Calculated properties

Task: estimate the HSE03 result for the (112̄0) facet of trigonal sodium thiochromite (space group P3̄m1, no. 164) (7.0-Å-thick slab).
Answer: calculated E_g 1.24 eV

Task: estimate the HSE06@PBE result for brucite MgH₂O₂ (space group P3̄m1, no. 164).
Answer: calculated E_g 6.26 eV

Q: What does LDA (VWN) give for the (110) surface of ScAlN2 (space group P4/mmm) (4.3 Å film)?
A: The calculated E_g is 1.08 eV.

Task: estimate the DFT-LDA result for the (11-20) surface of MgCdSTe (space group R3m) (8.6 Å film).
Answer: calculated E_g 1.92 eV

Q: What does PBE+rVV10L give for the (0 1 0) facet of orthorhombic Ga₂AlAs₃ (space group Imm2, no. 44) (12.1-Å-thick slab)?
A: The calculated E_g is 0.86 eV.

Q: What does GGA-PBE give for the (1 0 0) facet of orthorhombic Pd₄ZnAl (space group Pmn2₁, no. 31) (6.1-Å-thick slab)?
A: The calculated E_g is 0.00 eV.

Task: estimate the HSE06@PBE result for monoclinic ordered Ba₀.₅Sr₀.₅Hf₀.₅Zr₀.₅O₃ (space group P2/m, no. 10).
Answer: calculated E_g 5.15 eV

Task: estimate the GGA-PBEsol result for the (101̄0) facet of trigonal Pt₂CuAl₆ (space group P3̄m1, no. 164) (10.8-Å-thick slab).
Answer: calculated E_g 0.00 eV

Task: estimate the r²SCAN result for the (10-10) surface of 4H-ZnS (space group P63mc) (13.3 Å film).
Answer: calculated E_g 2.30 eV
In experiments on bulk ZnS (4H, P63mc), the band gap is 3.85 eV.

Task: estimate the HSE06@PBE result for monoclinic ordered W₀.₅Mo₀.₅Se₂ (space group Pm, no. 6).
Answer: calculated E_g 1.26 eV
In experiments on W0.5Mo0.5Se2 (monolayer, P63/mmc), the optical gap is 1.63 eV (monolayer, 12 K, photoluminescence).

Task: estimate the HSE06@PBE result for triclinic ordered Ba₀.₅Sr₁.₅In₂O₅ (space group P1, no. 1).
Answer: calculated E_g 2.19 eV

Q: What does DFT-LDA give for the (112̄0) facet of rhombohedral Hg₂PBr (space group R3m, no. 160) (4.3-Å-thick slab)?
A: The calculated E_g is 2.45 eV.

Q: What does GGA-PBEsol give for a sheet of Ge2SSe (space group Pmc21) (2 layers)?
A: The calculated E_g is 1.09 eV.
Measurements on bulk Ge2SSe (alloy, Pnma) find a band gap of 1.38 eV (polarised absorption and photoreflectance).

Task: estimate the r²SCAN result for a slab model of the (111) surface of HfIr₃ (t ≈ 9 Å, outermost Hf atoms replaced with V).
Answer: calculated E_g 0.00 eV

Task: estimate the DFT-LDA result for a freestanding sheet of rhombohedral vanadium(IV) sulfide (space group R3̄m, no. 166) (2L).
Answer: calculated E_g 0.00 eV

Q: What does HSE06+D4 give for tetragonal NaCuO (space group I4/mmm, no. 139)?
A: The calculated E_g is 2.66 eV.

Q: What does r²SCAN give for the (100) surface of Mg4ZnS5 (space group C2/m) (21.2 Å film)?
A: The calculated E_g is 1.73 eV.

Task: estimate the WC result for tetragonal Cs₂FI (space group P4/mbm, no. 127).
Answer: calculated E_g 3.25 eV

Task: estimate the GGA-PBEsol result for the (0001) facet of α-quartz silicon dioxide (9.1-Å-thick slab).
Answer: calculated E_g 3.72 eV
As measured, bulk SiO2 (quartz, P3121) has a band gap of 9.0 eV (approximate).

Task: estimate the PBE0@PBE result for the (110) surface of zinc-blende AlP (space group F-43m) (5.8 Å film).
Answer: calculated E_g 1.71 eV
When bulk AlP (zincblende, F-43m) is measured, the band gap is 2.41 eV (298 K, indirect).

Task: estimate the HSE06@PBE result for Ga3AlO6 (space group Cm).
Answer: calculated E_g 4.15 eV
When Al0.5Ga1.5O3 (alloy, monoclinic beta, C2/m) is measured, the band gap is 5.15 eV (film, XPS energy loss onset).

Task: estimate the HSE06@PBE result for the (1 0 0) facet of matlockite-type SrFBr (space group P4/nmm, no. 129) (10.5-Å-thick slab).
Answer: calculated E_g 5.33 eV

Q: What does PBE+D3(BJ) give for a sheet of TaAsCl (space group R3m) (3 layers)?
A: The calculated E_g is 0.00 eV.

Q: What does GGA-PBE give for the (0 0 1) facet of beta-zirconium monosilicide (space group Cmcm, no. 63) (13.1-Å-thick slab)?
A: The calculated E_g is 0.00 eV.
When bulk ZrSi (B27, Pnma) is measured, the band gap is 0 eV (metallic, no gap).